Calculated properties

According to HSE, orthorhombic Ca4SeSF4 (Cmmm) has a volume per atom of 17.2 Å^3/atom.
According to HSE, cubic CsYRuH6 (F-43m) has a volume per atom of 12.7 Å^3/atom.
According to PET-MAD-S 1.6+D3(BJ) (machine-learned potential), rhombohedral RbRhTe2 (R3m) has a volume per atom of 28.6 Å^3/atom.
At the PET-MAD-S 1.6 (machine-learned potential) level, orthorhombic Sc2S2Se (Immm) (uniaxially strained by -1% along [001]) shows a volume per atom of 22.7 Å^3/atom.
According to LAK, alpha-W2C (P-3m1) has a volume per atom of 12.8 Å^3/atom.
According to LDA, In2NP (P3m1) (+0.75% biaxial strain in the (0001) plane) has a volume per atom of 19.9 Å^3/atom.
According to PET-OMat-S (machine-learned potential), tetragonal LiNi2P2 (I4/mmm) ((001) plane strained biaxially by +3%) has a volume per atom of 13.5 Å^3/atom. In the lab, unstrained LiNi2P2 (I4/mmm) shows a volume of 13.04 Å³/atom (diffraction).
At the GGA-PBEsol level, rhombohedral In7PAs6 (R3m) (uniaxially strained by +1% along [11-20]) shows a volume per atom of 27.9 Å^3/atom.
According to GGA-PBEsol, monoclinic CdZn3S3Te (Cm) (uniaxially strained by +1.5% along [100]) has a volume per atom of 22.6 Å^3/atom.
At the LDA level, CaPtP (P63/mmc) shows a volume per atom of 18.9 Å^3/atom.
According to rigid-ion Morse (force field), Mg5ZnO6 (P-3m1) (+2.25% biaxial strain in the (0001) plane) has a volume per atom of 9.7 Å^3/atom.
At the GGA-PBEsol level, B1 GaN shows a volume per atom of 9.4 Å^3/atom. Experimentally, GaN (P63mc) has a volume of 11.52 Å³/atom (diffraction).
At the r²SCAN level, WSiC2 (Pmn21) shows a volume per atom of 11.6 Å^3/atom.
At the HSE level, LaAgCdP2 (P3m1) shows a volume per atom of 22.5 Å^3/atom.
At the LDA level, Ta3Ir (Pm-3n) shows a volume per atom of 16.4 Å^3/atom.
According to SOGGA11, tetragonal Zr3Cu2 (I4/mmm) (under 4 GPa) has a volume per atom of 18.4 Å^3/atom.
According to EAM (force field), cubic Ta (Im-3m) has a volume per atom of 18.0 Å^3/atom. Experimentally, it has a volume of 18.01 Å³/atom (diffraction).
According to GFN1-xTB (tight binding), orthorhombic Al4PAs3 (Amm2) (under 6 GPa) has a volume per atom of 20.0 Å^3/atom.
At the GGA-PBEsol level, cubic NiPdGaAl (F-43m) shows a volume per atom of 13.0 Å^3/atom.
According to PET-MAD-S 1.6 (machine-learned potential), tetragonal RuCuAl4 (P4/mcc) (remark: doubtful) has a volume per atom of 16.4 Å^3/atom.
At the HSE03 level, tetragonal MoWPt8 (P4/m) shows a volume per atom of 15.1 Å^3/atom.
According to HSE, Cd3ZnTe4 (Pmm2) has a volume per atom of 33.7 Å^3/atom.
At the HSE level, wolframite InTaO4 (P2/c) ((001) plane strained biaxially by -1%) shows a volume per atom of 11.9 Å^3/atom. As measured, unstrained InTaO4 (P2/c) has a volume of 11.98 Å³/atom (diffraction).
According to LDA, cubic RhCuAl6 (Fm-3m) has a volume per atom of 14.1 Å^3/atom.